Computed values

Q: What does PBE give for BiFeO3 (R3c, No. 161) (FM state)?
A: The calculated Eg is 0.00 eV.

Task: estimate the HSE06+D3(BJ) result for GeSiO4 (P21/c).
Answer: calculated Eg 5.06 eV

Task: estimate the r²SCAN result for Ni3GeSi2 (Pm) (+2% uniaxial strain along [001]).
Answer: calculated Eg 0.00 eV

Task: estimate the HSE06@PBE result for a sheet of Mo3S4Se2 (strained -1% along both in-plane axes).
Answer: calculated Eg 2.32 eV

Task: estimate the PBE result for YGaAlN3 (Imm2, No. 44) (with the lattice vectors of ScGaAlN3).
Answer: calculated Eg 1.56 eV

Task: estimate the HSE06@PBE result for β-K2Hg3Ge2S8 (uniaxial strain ε = -3% along [100]).
Answer: calculated Eg 2.45 eV
Experiment gives unstrained K2Hg3Ge2S8 (C2) an optical gap of 2.7 eV (at an unstated temperature).

Q: What does TASK give for TiZrO4 (Cmmm) (at 5 GPa)?
A: The calculated Eg is 3.04 eV.
As measured, TiZrO4 (alloy, Pbcn) at ambient pressure has a band gap of 3.65 eV (diffuse reflectance at room temperature).

Task: estimate the PBE+D3(BJ) result for In2Au2O3S3 (C2, No. 5) (ε_biax = +1% in the (100) plane).
Answer: calculated Eg 0.35 eV